MnAgCs2Cl6 [#136] was studied in GGA-PBE, where its computed least direct gap equals 0.71 eV.

Within HSE06, Ni3Na2Se4 [#70] is found to have a computed least direct gap of 1.49 eV.

Within HSE06, CdAgF3 [#161] is found to have a computed least direct gap of 3.13 eV.

TlCsF2 [#166] was studied in HSE06, where its computed least direct gap equals 4.91 eV.

Experimentally, TaBiBa2O6 (R-3) has a band gap of 3.2 eV (film, 40 nm, optical absorption). Within HSE06, monoclinic TaBiBa2O6 is found to have a computed least direct gap of 3.59 eV, a density of 8.05 g/cm³ and an energy above competing phases of 24 meV/atom.

Within HSE06, Hf2CO2 [P-3m1] is found to have a computed least direct gap of 2.81 eV.

(SF2)(SOF2) [P1] was studied in r2SCAN+D4, where its computed least direct gap equals 3.29 eV.

Within HSE06, TlCu3Se2 [C2/m] is found to have a computed least direct gap of 0.92 eV.

PbMg4SrSb2 [#166] was studied in HSE06, where its computed least direct gap equals 1.29 eV.

MgCaSe2 [#166] was studied in r2SCANh, where its computed least direct gap equals 4.01 eV, its density equals 3.99 g/cm³ and its energy above competing phases equals 28 meV/atom.

Cd2CaSb2 [#164] was studied in HSE06, where its computed least direct gap equals 0.79 eV, its density equals 5.81 g/cm³ and its energy above competing phases equals -70 meV/atom.

Within r²SCAN, CsAsTeO6 [#74] is found to have a computed least direct gap of 1.21 eV.

Sr2BiO3I [P21/m] was studied in HSE06, where its computed least direct gap equals 4.30 eV.

Experimentally, PdCaF6 (R-3) has a density of 3.8 g/cm³ (LiSbF6 type, direct density measurement). PdCaF6 [#148] was studied in HSE06, where its computed least direct gap equals 4.63 eV and its density equals 3.43 g/cm³.

Within r2SCAN+rVV10, lucabindiite (KAs4O6Cl) is found to have a computed least direct gap of 4.05 eV.

Within HSE06, MoRa3O6 [#12] is found to have a computed least direct gap of 3.62 eV.

Within HSE06, AuSr2LiP2 [#51] is found to have a computed least direct gap of 0.94 eV.

When BaHgGeSe4 (Ama2) is measured, the band gap is 2.49 eV (powder). BaHgGeSe4 [Ama2] was studied in HSE06, where its computed least direct gap equals 2.12 eV.

When Ho2O3 (Ia-3) is measured, the band gap is 5.3 eV. B-type holmium sesquioxide was studied in HSE06 (remark: 4f levels left out), where its computed least direct gap equals 5.91 eV.

Sr5BaO6 [#65] was studied in HSE06, where its computed least direct gap equals 4.01 eV, its density equals 5.21 g/cm³ and its energy above competing phases equals 23 meV/atom.

Mn5CCl6 [#216] was studied in r2SCAN+U, where its computed least direct gap equals 1.51 eV.

Within HSE06, NaRbO [#129] is found to have a computed least direct gap of 3.80 eV.

KFeSi2O6 [C2] was studied in r2SCAN+U, where its computed least direct gap equals 3.55 eV.

Mn7O12 [#2] was studied in r2SCAN+U, where its computed least direct gap equals 0.95 eV.

When Al0.5Ga1.5O3 (alloy, monoclinic beta, C2/m) is measured, the band gap is 5.15 eV (film, XPS energy loss onset). Ga3AlO6 [Cm] was studied in r2SCANh, where its computed least direct gap equals 4.52 eV, its density equals 5.47 g/cm³ and its energy above competing phases equals 5 meV/atom.

Within HSE06, CuBe2AsS [P4/nmm] is found to have a computed least direct gap of 2.39 eV.

Within HSE06, Na2O2 (disodium peroxide) [#194] is found to have a computed least direct gap of 3.89 eV.

Within HSE06, NbCrF6 [#2] is found to have a computed least direct gap of 1.81 eV.

Experiment gives Na2ZnSnS4 (I-4) a band gap of 3.1 eV (tetragonal). Na2ZnSnS4 [I-4] was studied in HSE06, where its computed least direct gap equals 3.20 eV, its density equals 2.98 g/cm³ and its energy above competing phases equals 5 meV/atom.

Within HSE06, CoNaK2Cl6 [#12] is found to have a computed least direct gap of 3.17 eV.

Hf2LaTlS6 [#31] was studied in HSE06, where its computed least direct gap equals 1.76 eV.

Within r²SCAN, Na2FeO3 [C2/c] is found to have a computed least direct gap of 1.53 eV.